DFT results

With r²SCAN, we obtain for Ba3SrSn2O6 in P-3m1, No. 164 a calculated minimum direct band gap of 2.628 eV.
With HSE, we obtain for K2Rb2TeSe in Imma a calculated minimum direct band gap of 2.874 eV.
Calculations on Pb2HgO2Cl2 in C2/m, No. 12 (+1.2% biaxial strain in the (010) plane) with HSE yield a calculated minimum direct band gap of 3.529 eV and a median optical transition energy of 7.387 eV.
With HSE, we obtain for ordered ZnS0.25Se0.75 in Amm2, No. 38 a calculated minimum direct band gap of 2.513 eV.
With r²SCAN, we obtain for NaLi5S6 in R32, No. 155 a calculated minimum direct band gap of 1.130 eV.
With HSE06@PBE, we obtain for CsZnAs3O6 in R3, No. 146 a calculated minimum direct band gap of 4.319 eV.
With HSE06+D3(BJ), we obtain for HfZrSeO5 in Pm, No. 6 a calculated minimum direct band gap of 2.025 eV.
Calculations on Cs2HfO3 in P21/c, No. 14 with HSE yield a calculated minimum direct band gap of 4.483 eV.
Calculations on NaCl-type magnesium telluride with PBEsol+D3(BJ)+SOC (remark: doubtful: the gap is so narrow that the bands may be crossed or inverted) yield a calculated minimum direct band gap of 1.991 eV. In experiments on MgTe (F-43m), the band gap is 3.67 eV (2 K).
Calculations on Cs3RhClF5 in Cm, No. 8 with DFT-LDA yield a calculated minimum direct band gap of 1.828 eV.
Calculations on C5H10N2Te2 in C2/c, No. 15 (at 6 GPa) with HSE yield a calculated minimum direct band gap of 2.031 eV.
Calculations on CSe2 (carbon diselenide) in Pa-3, No. 205 (at 2 GPa) with evGW0@PBEsol yield a calculated minimum direct band gap of 3.832 eV.
With DD-r2SCANH, we obtain for C24H22N2O4 in P-1, No. 2 a calculated minimum direct band gap of 3.965 eV.
With GW (G0W0@PBE), we obtain for MgHgCdS3 in P3m1, No. 156 a calculated minimum direct band gap of 1.334 eV.
Calculations on C4H9NO4Se in Pc, No. 7 (+0.8% biaxial strain in the (001) plane) with HSE06+D3(BJ) yield a calculated minimum direct band gap of 5.305 eV and a m_h* (harmonic average over directions) of 2.343 m0.
Calculations on C14H14Br2N2OZn in P-1 with HSE06+D3 yield a calculated minimum direct band gap of 2.910 eV.